DFT results

At the revPBE+D3(BJ) level, Rb₂Te (P6₃/mmc) (at 6 GPa) shows a calculated E_g (direct) of 2.269 eV.

At the DFT-LDA level, cubic CsMnF₃ (Pm3̄m) (remark: not the ground state) shows a V/N of 15.1 Å³/atom.

According to DFT (PBE), LiNbTeO₆ (R3) has an effective mass of electrons of 0.66 mₑ.

At the r2SCAN meta-GGA level, ordered Mg₀.₅Zn₀.₅O (C2/m) ([010] axis strained by +3%, remaining dimensions unchanged) shows an average nearest-neighbor distance of 2.113 Å, a shortest bond length from Zn to its first coordination sphere of 2.116 Å and a longest Zn bond length in the first coordination shell of 2.167 Å.

According to PET-MAD-S 1.6 (machine-learned potential), LiInC₁₂ (P6/mmm) has a V/N of 11.3 Å³/atom.

At the DFT (PBEsol) level, LiPOS (P3m1) (remark: doubtful) shows a directional harmonic mean hole mass ⟨1/m_h*⟩⁻¹ of 0.716 mₑ.

According to DFT (PBEsol), Ba₃B₆Ge₂O₁₆ (P1̄) (ε_biax = -1% in the (001) plane) has a V/N of 11.7 Å³/atom. In experiments on unstrained Ba3B6Ge2O16 (P-1), the volume is 11.74 Å³/atom (293 K, diffraction).

According to PET-MAD-S 1.6 (machine-learned potential), 4H-Ge (P63/mmc) (-3% biaxial strain in the (10-10) plane) has a V/N of 22.1 Å³/atom. As measured, unstrained Ge (Fd-3m) has a volume of 22.64 Å³/atom (298 K, diffraction).

According to DFT (PBEsol), YZnGaO₄ (R3m) (ε_biax = +1.6% in the (101̄0) plane) (remark: doubtful) has a directional harmonic mean hole mass ⟨1/m_h*⟩⁻¹ of 1.629 mₑ.

At the MACE-MPA-0 (machine-learned potential) level, Zr4CN3 (Cmmm) (+0.75% biaxial strain in the (001) plane) shows a V/N of 12.5 Å³/atom.

According to GW (G₀W₀@PBE), TaVO₅ (Pm) has a calculated E_g (direct) of 2.846 eV.

According to AM05, 2H-CuInO₂ (P6₃/mmc) ([0001] axis strained by +3%, remaining dimensions unchanged) (remark: doubtful) has a uniaxial stress (+ tensile, − compressive) of 9.331 GPa.

According to PET-MAD-S 1.6 (machine-learned potential), TaNb₂C₃ (R32) (+1.5% [0001] uniaxial strain) has a strain energy per atom of 4.185 meV/atom and a uniaxial stress (+ tensile, − compressive) of 7.567 GPa.

At the DFT-LDA level, TiSn₃S₄Te₄ (C2/m) (remark: doubtful: it includes the strain energy of another functional's geometry) shows an E_f of -0.46 eV atom⁻¹.

At the HSE06@PBE level, MgPb₂TeO₆ (Fm3̄m) (ε_biax = +0.5% in the (001) plane) shows a calculated E_g (direct) of 3.890 eV.

At the DFT (PBEsol) level, YSc₅GaN₇ (Cm) (ε_biax = +2.4% in the (001) plane) (remark: doubtful: the gap is so narrow that the bands may be crossed or inverted) shows a calculated E_g (direct) of 0.903 eV.

At the TPSS level, Hg4SeTe3 (R3m) (remark: doubtful: it includes the strain energy of another functional's geometry) shows an E_f of -0.12 eV atom⁻¹.

According to PBE+D3(BJ), Ta₂WMoSe₈ (P3m1) has a cell length a of 3.351 Å, a c lattice constant of 25.35 Å, a ρ of 8.578 g cm⁻³, an average nearest-neighbor distance of 2.562 Å, a shortest bond length from Mo to its first coordination sphere of 2.540 Å and a longest Mo bond length in the first coordination shell of 2.541 Å.

According to DFT (PBE), Mg3ZnSe4 (P3m1) (remark: doubtful: it includes the strain energy of another functional's geometry) has an E_f of -1.11 eV atom⁻¹.

At the GLLB-SC level, a two-dimensional crystal of MoO₃ shows an effective mass of electrons of 0.73 mₑ.

According to DFT (PBE), ZrSiSe (P4/nmm) has a G_VRH of 53.82 GPa, an E_VRH of 130.2 GPa, an elastic constant C11 of 225.7 GPa, an elastic constant C12 of 57.49 GPa, an elastic constant C13 of 67.43 GPa and an elastic constant C33 of 53.72 GPa.

At the DFT (PBEsol) level, Pb2TiSnO6 (I4mm) (remark: without LO-TO splitting) shows a highest-frequency Γ mode without LO–TO splitting of 780 1/cm.

According to PET-OMat-S (machine-learned potential), PbSnSe₂ (R3̄m) has a V/N of 28.9 Å³/atom.

According to DFT (PBEsol), Zn₂AsI (R3m) (ε_biax = -1% in the (0001) plane) has a strain energy per atom of 2.267 meV/atom and an avg. in-plane stress (+ = tension) of -1.272 GPa.

According to DFT-LDA, Pt₃Ni₂Ge₂Si₃ (Cmmm) has a V/N of 14.2 Å³/atom.

At the SevenNet-0 (machine-learned potential) level, TaVW₂ (Pmmm) shows an E_f of -0.16 eV atom⁻¹.

At the GFN1-xTB (tight binding) level, MoSSe (P-6m2) (remark: doubtful: it relaxed to a cell whose proportions differ from the given one's by over 8%) shows a V/N of 19.0 Å³/atom.

At the DFT (PBEsol) level, ordered Hf₀.₅Ti₀.₅O₂ (Cm) (remark: doubtful: it includes the strain energy of another functional's geometry) shows an energy measured from that of the C2/m ordering with an unlike-pair fraction of 25% of -7.996 meV/atom.

At the DFT (PBEsol) level, Ga₂BP₃ (Imm2) (ε_biax = +3% in the (001) plane) shows a calculated bandgap energy of 0.55 eV.

At the DFT (PBEsol) level, RbAu₅ (P6/mmm) (remark: doubtful) shows a c lattice constant of 4.429 Å. In the lab, RbAu5 (P6/mmm) shows a = 5.762, c = 4.442 Å (diffraction).

At the r2SCAN+D4 level, Au2ClI (P4mm) shows a V/N of 26.1 Å³/atom.

According to DFT (PBEsol), spinel CuCr₂Se₄ (+1.6% [001] uniaxial strain) has a ρ of 5.980 g cm⁻³, an average nearest-neighbor distance of 2.387 Å, a shortest bond length from Cu to its first coordination sphere of 2.349 Å, a longest Cu bond length in the first coordination shell of 2.349 Å and an average transverse strain of -0.546 %. In experiments on unstrained CuCr2Se4 (spinel, Fd-3m), the density is 5.818 g/cm³ (ceramic, X-ray density).